| compound | symmetry | system | experiment | theory | remark | result |
|---|---|---|---|---|---|---|
| rhombohedral SrCaNiGa intermetallic | R3m, rhombohedral | - | - | r2SCAN+rVV10 | - | density of states within about 0.2 eV of the Fermi level 0.828 states/eV per atom; mean Fermi velocity 3.960 10⁵ m/s |
| tetragonal Nb3CoMo4 intermetallic | P4/mmm, tetragonal | - | - | MACE-MPA-0 (machine-learned potential) | - | lowest optical phonon at the zone centre (negative if imaginary) 50.59 cm⁻¹ |
| cubic NbIrPb intermetallic | F-43m, cubic | - | - | DFT (LDA) | doubtful | hole mass (harmonic mean over directions) 0.690 m_e |
| monoclinic Li2SbSe3TeY | Pm, monoclinic | - | - | DFT-PBEsol | - | volume 24 Å³ per atom |
| Li2InGaO4 | I-4 | - | - | r2SCAN+D3(BJ)-ATM | - | formation energy -2.0 eV per atom |
| orthorhombic silver aluminium telluride | Pmn21, orthorhombic | -1.6% biaxial strain in the (100) plane | unstrained AgAlTe2 (chalcopyrite, I-42d): band gap = 2.35 eV | DFT (LDA) | - | calculated band gap 0.0 eV |
| AuInTe2 | I-42d | - | - | rev-vdW-DF2 | without LO-TO splitting | highest zone-center phonon frequency 159 cm⁻¹ |
| MoSi2-type PdTi2 | - | -0.75% uniaxial strain along [100] | - | DFT-HSE06 | - | calculated band gap 0.0 eV |
| rhombohedral sodium yttrium oxide | R3m, rhombohedral | - | NaYO2 (C2/c): volume = 13.62 Å³/atom (diffraction) | DFT-HSE06 | - | volume 14 Å³ per atom |
| Ta2Nb2CN | P3m1 | - | - | DFT-PBEsol | - | volume 14 Å³ per atom |
| MgRhCu2 | I4/mmm | - | - | MACE-MPA-0 (machine-learned potential) | doubtful: it relaxed to a cell whose proportions differ from the given one's by over 8% | volume 14 Å³ per atom |
| cubic metallic lead | Fm-3m, cubic | - | volume = 30.32 Å³/atom (diffraction) | LAK | - | volume 35 Å³ per atom |
| rhombohedral Ir3Te8 | - | - | - | r2SCAN+rVV10 | - | density of states within about 0.4 eV of the Fermi level 0.320 states/eV per atom |
| trigonal sodium scandium cadmium fluoride NaScCdF6 | P3, trigonal | - | - | DFT-PBEsol | - | volume 11 Å³ per atom |
| rhombohedral GeLiPSe | R3m, rhombohedral | - | - | RPA@r2SCAN | - | formation energy -0.5 eV per atom |
| wurtzite Si0.5Ge0.5 | - | +1.2% biaxial strain in the (0001) plane | - | PBEsol on HSE06 bands + SOC | doubtful | electron mobility at 300 K (mean over directions) 2732 cm²/(V s); electron mobility at 300 K (in the strained plane, on average) 3915 cm²/(V s); hole mobility at 300 K (mean over directions) 4134 cm²/(V s); hole mobility at 300 K (in the strained plane, on average) 5226 cm²/(V s); hole mobility at 300 K (normal to the strained plane) 1949 cm²/(V s) |
| orthorhombic manganese orthostannate | Cmmm, orthorhombic | - | - | DFT-PBEsol | - | lowest optical phonon at the zone centre (negative if imaginary) -32.86 cm⁻¹ |
| Cd3Sc3As3SeS2 | Cm | - | - | DFT-PBEsol | doubtful: it relaxed to a cell whose proportions differ from the given one's by over 8% | hole mass (harmonic mean over directions) 1.580 m_e; shear modulus (Hill average) 10.48 GPa; Young's modulus (Hill average) 29.62 GPa; highest zone-centre vibration of the computed cell 330.9 cm⁻¹; energy of mixing from CdScAsS and CdScAsSe in the R3m structure -0.090 meV/atom; Poisson's ratio (Hill average) 0.412 |
| ScHf4Ti | Amm2 | -2.4% biaxial strain in the (100) plane | - | DFT-HSE06 | - | volume 21 Å³ per atom |
| tetragonal Cr3MnAl2 intermetallic | P4mm, tetragonal | on the lattice of Cr3MnGa2 | - | DFT-PBEsol | - | lowest optical phonon at the zone centre (negative if imaginary) 164.9 cm⁻¹ |
| Nb4AlSnC2 | P-6m2 | - | - | DFT-HSE06 | doubtful: it includes the strain energy of another functional's geometry | formation energy -0.6 eV per atom |
| delta′-niobium mononitride | - | +1.5% uniaxial strain along [1-100], other dimensions held | - | HISS | - | density of states within about 0.2 eV of the Fermi level 0.116 states/eV per atom; energy relative to the unstrained cell 5.089 meV/atom; uniaxial stress, positive in tension 10.29 GPa |
| cubic magnesium lutetium oxide MgLu3O | Pm-3m, cubic | - | - | MACE-MPA-0 (machine-learned potential) | - | shear modulus (Hill average) 37.32 GPa; Young's modulus (Hill average) 97.01 GPa; elastic constant C11 109.3 GPa; elastic constant C12 66.53 GPa; elastic constant C44 54.17 GPa; Poisson's ratio (Hill average) 0.300 |
| tetragonal thallium(I) fluoride | P4/nmm, tetragonal | at 2 GPa | TlF (P4/nmm) at ambient pressure: volume = 21.91 Å³/atom (diffraction) | r2SCAN+rVV10 | - | volume 19 Å³ per atom |
| monoclinic BiGeO5Sb | Cm, monoclinic | - | - | r2SCAN0 | - | volume 14 Å³ per atom |
| tetragonal barium hafnium sulfide Ba2HfS4 | I4/mmm, tetragonal | -1.5% biaxial strain in the (001) plane | - | SevenNet-0+D3(BJ) (machine-learned potential) | - | volume 27 Å³ per atom |
| orthorhombic barium copper sulfide Ba2Cu3S5 | Cmmm, orthorhombic | - | - | DFT-PBEsol | - | volume 23 Å³ per atom |
| scheelite lutetium niobate | - | - | - | PET-OMAD-S (machine-learned potential) | - | volume 12 Å³ per atom |
| orthorhombic CGeSi4 | Imm2, orthorhombic | - | - | DFT-PBEsol | - | lowest optical phonon at the zone centre (negative if imaginary) 100.7 cm⁻¹ |
| orthorhombic AsAuBP | Pmm2, orthorhombic | - | - | rev-vdW-DF2 | - | volume 17 Å³ per atom |
| orthorhombic ordered SrAuP0.5Sb0.5 | Amm2, orthorhombic | - | - | HSE12s | - | density of states within about 0.4 eV of the Fermi level 0.119 states/eV per atom |
| trigonal ordered Mg0.5Zn0.5S0.25Se0.75 | P3m1, trigonal | +1% uniaxial strain along [11-20] | - | B1WC | - | calculated band gap 2.5 eV |